Simulation summary

With PBEsol+U, we obtain for chromium(III) carbodiimide (R3̄c) a high-frequency dielectric constant of 7.31, a lowest optical phonon frequency ω_opt(Γ) of 77 cm-1, a maximum phonon frequency ω_max at Γ (with NAC) of 2164 cm-1, a lowest polar phonon frequency of 192 cm-1 and a birefringence Δn at zero frequency of 2.08. Calculations on CdCN2 (R-3m) with r²SCAN (remark: without LO-TO splitting) yield an ω_max(Γ) of 2041 cm-1. With a learned potential, harmonic, on a structure that the potential relaxed and DFT didn't, we obtain for KTa₃O₅F₆ (R32) a lowest Γ-point optical phonon frequency from a machine-learned potential (negative if imaginary) of 82 cm-1, an ω_max(Γ) (MLIP, no LO-TO splitting) of 904 cm-1, a lowest phonon frequency at cell-doubling wavevectors from a machine-learning potential (negative if imaginary) of -30 cm-1, a MLIP minimum phonon frequency ω_min (negative if imaginary, otherwise 0) of -43 cm-1 and a highest phonon frequency from a machine-learned interatomic potential of 925 cm-1. Calculations on Li₃Cu₂SbO₆ (C2/c) with r²SCAN, harmonic yield a frequency of the lowest-lying optic mode at the Brillouin-zone centre (r²SCAN, imaginary taken as negative) of 79 cm-1, a highest q = 0 phonon frequency from the analytic part of the r2SCAN dynamical matrix of 670 cm-1, a r2SCAN frequency of the softest cell-doubling mode (imaginary shown as negative) of 50 cm-1, a r2SCAN most negative phonon frequency (0 if no imaginary modes) of 0 cm-1, a highest lattice vibrational frequency from the r2SCAN meta-GGA of 679 cm-1 and a first moment of the normalized r2SCAN phonon density of states of 347 cm-1. Calculations on bismuth metasilicate (Cmcm) with r²SCAN, averaged at 300 K yield an average effective mass of holes of 1.45 m0. With HSE06, we obtain for RbSeO₂F (P2₁/m) a computed smallest valence-to-conduction band separation at the same k-point of 4.97 eV. With PBE, we obtain for PaRuGa2 (Cmcm) a computed E_gap of 0.0 eV. With r²SCAN+rVV10, we obtain for Rb₂Zn₂TeS₄ (C2/m) a computed smallest valence-to-conduction band separation at the same k-point of 2.16 eV. With r²SCAN, we obtain for Mg4Rh3Sb (Im-3m) a magnetic moment of 0.0 μB/atom. Calculations on Sm2OTeF2 (P63/m) with r²SCAN yield a volume per atom of 18 Å³/atom. With isotropic Eliashberg theory in PBEsol, we obtain for TaAs₂S₂ (P3m1) an isotropic Migdal–Eliashberg critical temperature of 4.0 K. With an independent-particle absorption spectrum (r²SCAN+rVV10, shifted to HSE06's gap), we obtain for Ca₄YO₄N (I4/mmm) a 589 nm birefringence of 0.246, an index of refraction n for 589 nm light of 2.21 and a computed blueshift of the optical absorption onset from the electronic band gap of 0.00 eV. Calculations on LiCu₂P₂ (I4/mmm) with r²SCAN yield a volume per atom of 14 Å³/atom. In experiments on it, the volume is 14.43 Å³/atom (diffraction). With r²SCAN, we obtain for NaB₂PO₆ (P4₃) a high-frequency dielectric constant of 2.59, a wavenumber of the softest optical phonon of -48 cm-1 and a maximum phonon frequency ω_max at Γ (with NAC) of 1376 cm-1. With r²SCAN, of the electrons alone, at long wavelengths, we obtain for Li₂CuAlP₂ (I4̄2d) a n of 3.022 and a birefringence magnitude of 0.005. Calculations on La(HF₂)₃ (Pm3̄) with HSE06 yield an energy relative to the most stable decomposition products of 13 meV atom⁻¹. With r²SCAN, we obtain for niobium(IV) selenide (C2/m) a width of the energy window where the principal components of Re ε differ in sign of 0.00 eV, a chroma √(a*² + b*²) of 19, a color coordinate L* of 67, an a* value of 8, a colour coordinate b* of 18 and a minimum principal-axis plasma energy ħω_p,min of 1.33 eV. With r²SCAN, we obtain for AlB2-type uranium disilicide a maximum local magnetic moment of 2.08 Bohr magnetons, a μ_0M_s of 0.00 T, a spin polarization ratio at the Fermi energy (absolute value) of 0.0 % and a min(E_non-FM) − EFM of -63 meV per magnetic atom. With r²SCAN, we obtain for CsRuBr₃ (P6₃/mmc) a computed E_gap of 0.8 eV. Calculations on Mg5HgGa3Al (R3m) (wavelength: 800, thickness: 10) with PBE, from the optical spectrum yield an intraband plasma frequency of 8.61 eV. With r²SCAN, we obtain for tarbuttite (zinc hydroxide phosphate) a magnetic moment of 0.0 μB/atom. With r²SCAN+rVV10, we obtain for indium sesquitelluride (Cc) a highest hole effective mass in any crystal direction of 2.50 m0, a VB1–VB2 splitting at the VBM of 0.17 eV, a smallest vertical gap to the next band up among states near the conduction band edge of 0.09 eV and a smallest energy separation to the next band among states near the valence band maximum of 0.09 eV. In the lab, In2Te3 (α, F-43m) shows a hole mass of 1.23 m_e (334 K, Hall effect). Calculations on NaLu₂AgO₄ (P3̄m1) with r²SCAN yield a magnetic moment of 0.0 μB/atom. With r²SCAN+rVV10, we obtain for AgZn₂GaTe₄ (I4̄) a highest hole effective mass in any crystal direction of 0.51 m0, a VB1–VB2 splitting at the VBM of 0.00 eV, a smallest vertical gap to the next band up among states near the conduction band edge of 1.32 eV, a smallest energy separation to the next band among states near the valence band maximum of 0.00 eV, an energy separation between the CBM and the opposite-spin conduction band edge of 0.00 eV and a splitting between the spin-up and spin-down valence band maxima of 0.00 eV.